At the DFT-PBEsol level, tin nitride (I4̄3d) (remark: without LO-TO splitting) shows a highest optical phonon frequency at Γ of 698 cm-1.
According to DFT (LDA), SnPtS2Se2 (Pm) (+1.2% uniaxial strain along [010]) has a calculated band gap E_g of 0.0 eV.
At the DFT-PBE level, MoO₉W₂ (Cmmm) (+0.75% uniaxial deformation along [010]) (remark: doubtful: the gap is so narrow that the bands may be inverted) shows an orientationally averaged effective hole mass (harmonic average) of 1.917 mₑ.
At the DFT-PBE level, Ag₂Na (Fd3̄m) shows a softest optical mode frequency at q = 0 (negative if unstable) of 58.52 cm-1.
According to MACE-MPA-0 (machine-learned potential), Lu2CdS4 (Fd-3m) (-0.8% biaxial strain in the (001) plane) has a volume of 25 Å3/atom. As measured, unstrained Lu2CdS4 (Fd-3m) has a volume of 23.41 Å³/atom (diffraction).
At the WC level, GeIr₂Ni₂Si (P3m1) (remark: doubtful: it includes the strain energy of another functional's geometry) shows an E_f of -0.3 eV atom⁻¹.
According to DFT-PBE, Sn4S5SeTe2 (Cm) (+3% biaxial strain in the (010) plane) (remark: doubtful: the average over energy may be far from the value at the Fermi level itself, and can even change the other way) has a near-Fermi-level density of states (DOS, window half-width ≈ 0.4 eV) of 0.189 states/eV per atom.
According to DFT-r2SCAN, KO₈VW₂ (Imma) has a magnetization M of 0.0 μB/atom.
According to DFT-PBEsol, As₂Ga₄InP₃ (R3m) has an E_f of -0.3 eV atom⁻¹.
At the DFT (LDA) level, MgCdPI (P3m1) shows a volume of 29 Å3/atom.
At the PW91 level, CoMn₂NiSb₂ (R3m) (at 6 gigapascals) shows a magnetization M of 1.2 μB/atom.
At the DFT-PBEsol level, CoGeNiSi (Pmm2) shows a unit-cell edge length a of 2.974 Å, a b-axis lattice constant of 3.344 Å, a length of lattice vector c of 4.754 Å, a volumetric mass density of 7.668 g/cm³, an average nearest-neighbour interatomic distance of 2.352 Å and a minimum distance from Co to its nearest neighbors of 2.328 Å.
At the DFT-PBE level, MnS₃Sr (P6₃mc) shows a maximum local spin moment of 2.773 μ_B.
According to DFT-HSE06, lithium indium telluride (P3m1) has a calculated minimum direct energy gap of 0.525 eV. Measurements on LiInTe2 (chalcopyrite, I-42d) find a band gap of 1.46 eV.
According to DFT-PBE, PbSi₉ (I4̄) has a calculated band gap E_g of 0.5 eV.
At the WC level, lanthanum lutetium oxide (P3m1) ((0001)-plane biaxial strain: +3%, cell clamped out of plane) shows a calculated band gap E_g of 3.7 eV. When unstrained LaLuO3 (perovskite, Pnma) is measured, the optical gap is 5.6 eV.
According to DFT-PBEsol, Al₂NbNi (I4̄m2) (+1.5% equibiaxial strain in (001)) has a lattice strain perpendicular to the (001) planes of -1.741 %.
According to GFN1-xTB (tight binding), SiSn (Pmma) (-0.8% equibiaxial strain in (001)) (remark: without LO-TO splitting) has a highest optical phonon frequency at Γ of 473 cm-1.
At the PET-OMat-S (machine-learned potential) level, antiperovskite Cr₃GaN (-1% equibiaxial strain in (001)) shows a volume of 11 Å3/atom.
At the PBE+D3(BJ) level, wurtzite CdS (P63mc) (-2% uniaxial strain along [11-20]) shows a volume of 25 Å3/atom. As measured, unstrained CdS (P63mc) has a volume of 25.12 Å³/atom (diffraction).
According to DFT-PBEsol, MnRu₃ (P4/mmm) (at the lattice parameters of MnNi₃) has a near-Fermi-level density of states (DOS, window half-width ≈ 0.4 eV) of 0.992 states/eV per atom and a maximum local spin moment of 0.883 μ_B.
At the DFT-r2SCAN level, Br₄CsKPd (Pmmm) (+4.5% [100]/[010] shear strain) shows a calculated band gap E_g of 1.5 eV.
According to DFT-PBE, BaCaO₆Zr₂ (Pmm2) has a compression modulus of 126 GPa.
According to optB86b-vdW, V2STe2 (P-6m2) (no spin) (remark: doubtful: it includes the strain energy of another functional's geometry) has a ΔE with respect to the FM-initialized state of 70.65 meV per V atom.
At the MACE-MPA-0 (machine-learned potential) level, Sr2HfTaO6 (P4/mcc) (remark: without LO-TO splitting) shows a highest optical phonon frequency at Γ of 724 cm-1.
At the PET-OMAD-S+D3(BJ) (machine-learned potential) level, GaInS₂ (P3̄m1) shows a C44 of 12.24 GPa and a Poisson's ratio from the Hill-averaged bulk and shear moduli of 0.278.
At the GW (G0W0 from PBEsol) level, AlGa₃P₄ (P4̄m2) shows a calculated band gap E_g of 2.1 eV.
At the DFT-PBE level, hcp lutetium (-2.25% uniaxial deformation along [0001]) shows a unit-cell edge length a of 3.517 Å, a length of lattice vector c of 5.345 Å, a volumetric mass density of 10.15 g/cm³, an average nearest-neighbour interatomic distance of 3.357 Å, a minimum distance from Lu to its nearest neighbors of 3.357 Å and a longest Lu bond length in the first coordination shell of 3.517 Å. Measurements on unstrained Lu (hcp, P63/mmc) find a density of 9800 kg/m³. Measurements on unstrained Lu (hexagonal, P63/mmc) find a = 3.51, c = 5.56 Å.
According to r2SCAN+SOC, a free-standing 2D crystal of Cl₂PSbSn₂ (at the lattice parameters of Sn₂AsPCl₂) (remark: doubtful) has an electron band mass of 0.32 mₑ.
According to PBE+U, La₂O₆PbSn (R3̄) has a Θ_D (elastic) of 311.9 K.
At the vdW-DF-C09 level, InSb₃Te₆ (R3m) shows a volume of 32 Å3/atom.
At the PET-OMat-S (machine-learned potential) level, BN₃ScY (P3m1) shows a softest optical mode frequency at q = 0 (negative if unstable) of -514.2 cm-1.